Formula, Symmetry, expt., Functional, Result
Sc2Ni3Si2, Pbam, -, r2SCAN meta-GGA, ratio of absorption cross-section to particle volume for a small sphere suspended in water at wavelengths of 400 to 700 nm 14 μm²/μm³; ratio of absorption cross-section to particle volume for a small sphere suspended in water at wavelengths of 700 to 1350 nm 3.7 μm²/μm³
monoclinic arsenic(III) selenide, No. 14, "band gap 1.99 eV (single crystal, 10 K, electroabsorption); As2Se3 (phase not stated): smallest direct gap 2.0 eV (single crystal, 300 K, optical absorption)", HSE06 hybrid DFT, calculated Eg (direct) 2.24 eV; calculated Eg^SOC 1.99 eV